When BaAg2GeSeS3 [No. 1] is calculated with r2SCAN+rVV10, the mean Bader basin volume V_Bader of Ag is 21.4 Å3, the mean Bader basin volume V_Bader of Ba is 26.3 Å3, the mean Bader basin volume V_Bader of Ge is 13.0 Å3, the mean Bader basin volume V_Bader of Se is 29.8 Å3 and the mean Bader basin volume V_Bader of S is 26.9 Å3.

We ran r2SCAN+rVV10 on Ag2MgAsSe4 [No. 82] and found that its Se quadrupolar asymmetry parameter ηQ is 0.08.

We ran r2SCAN on Cs2RbYF6 [P-1] and found that its atomic volume is 22.2 Å3/atom. Measurements on Cs2RbYF6 (Fm-3m) find a volume of 22.29 Å³/atom (diffraction).

When LaPd2CuGa2 [No. 65] is calculated with r2SCAN, the D(EF) is 0.64 per eV per atom.

When Sr3Sn2S7 [No. 55] is calculated with r2SCAN, the minimum Sn–S interatomic distance is 2.40 Å and the minimum Sr–S interatomic distance is 3.01 Å.

When Nb4V3Mo4 [C2/m] is calculated with r2SCAN, the atomic volume is 15.8 Å3/atom.

When Ba2Pd2Pt [Immm] is calculated with r2SCAN, the elastic stiffness constant C44 is 13.7 GPa, the elastic stiffness constant C55 is 9.9 GPa and the elastic stiffness constant C66 is 33.7 GPa.

When LaFeSi2 [No. 63] is calculated with r2SCAN, the shear elastic modulus is 68.6 GPa, the Young's modulus E is 166 GPa, the Poisson's ratio ν is 0.21, the density is 5.60 g/cm^3, the K is 96.1 GPa and the Ranganathan–Ostoja-Starzewski anisotropy index is 0.19.

When Sc4RuRh2 [No. 166] is calculated with r2SCAN, the electric field gradient Vzz at Ru is 1.74 ×10²¹ V/m², the Ru quadrupolar asymmetry parameter ηQ is 0.00, the absolute value of the nuclear quadrupole coupling constant of ruthenium is 19.3 MHz, the highest NQR transition frequency for Ru is 5.80 MHz, the electric field gradient Vzz at Rh is 0.43 ×10²¹ V/m² and the Rh quadrupolar asymmetry parameter ηQ is 0.00.

We ran r2SCAN+U on Na2CeNpCl8 [P-1] and found that its modulus of the Ce atomic spin moment with SO coupling is 0.99 μ_B, its modulus of the Np atomic spin moment with SO coupling is 3.53 μ_B and its total ms (with SOC) is 4.87 μB per formula unit.

We ran r2SCAN on ErCu4Au [No. 216] and found that its NN Cu–Cu separation is 2.47 Å, its minimum Cu–Au interatomic distance is 2.91 Å and its minimum Er–Cu interatomic distance is 2.91 Å.

When CaAu2Al5 [No. 71] is calculated with r2SCAN, the absorptive part ε2 of the interband dielectric function averaged from 800 to 2500 nm is 19.